DFT results

compound, symmetry, experiment, method, remark, formation enthalpy [eV/atom]
Heusler AlPd₂Zr, -, -, r2SCAN, -, -0.84
Zn₂PtGe, "P6₃/mmc, no. 194", -, PET-OMat-S (machine-learned potential), -, -0.26
YNa₂RbCl₆, "R3, no. 146", -, r2SCAN, -, -2.36
AlBaNaH₆, "F4̄3m, no. 216", -, PBEsol, -, -0.35
Mo₂LaB₂N, "I4/mmm, no. 139", -, BLYP, doubtful: it includes the strain energy of another functional's geometry, -0.57
rhombohedral FeLaO₃, -, "FeLaO3 (Pnma): formation enthalpy = -1374 kJ/mol, or -2.848 eV/atom (298 K)", HSE06, doubtful: it includes the strain energy of another functional's geometry, -2.72
CuBaP, "P6̄m2, no. 187", -, r2SCAN, -, -0.89
CuZrGe, "P6̄2m, no. 189", -, MACE-MPA-0 (machine-learned potential), -, -0.56
SnCd₂Cs₂Te₄, "C2/m, no. 12", -, LDA, -, -0.65
Ti6InSb2, P-62m, -, PBEsol, -, -0.34
Mg₅CdS₅Se, "P3m1, no. 156", -, PBEsol, -, -1.25
BaCu2Bi2, P4/nmm, -, PBEsol, -, -0.35
Cd₄SbAsCl₂, "I4̄, no. 82", -, PET-OMat-S (machine-learned potential), -, -0.48
Al3As2Sb, Cmc21, -, PBEsol, -, -0.31
Na2HgSiSe4, I-42m, -, PBEsol, -, -0.67
rhombohedral NiMnLa₂O₆, "R3̄, no. 148", -, PBEsol, -, -2.54
Hg₂Ag₄Si₂Te₅Se₃, "P1, no. 1", -, r2SCAN, -, -0.20
Sc₂Sr₂Si₂PN₅, "P1, no. 1", -, r2SCAN+SOC, -, -1.39
Po₃Se₄S₂, "P1, no. 1", -, rVV10, -, -0.07
Be₂Ge₂PBi₂As, "P1, no. 1", -, PBEsol, -, 0.05
Hg₄Cd₂STe₅, "P3m1, no. 156", -, r2SCAN+SOC, -, -0.33
Ti₆Zr₃CN₂, "C2/m, no. 12", -, SCAN+rVV10, -, -0.96
In₂Ag₂MgSr, "P3̄m1, no. 164", -, optB86b-vdW, -, -0.28
GaAl₃Pt₄Ge₄, "P4̄3m, no. 215", -, AM05, -, -0.61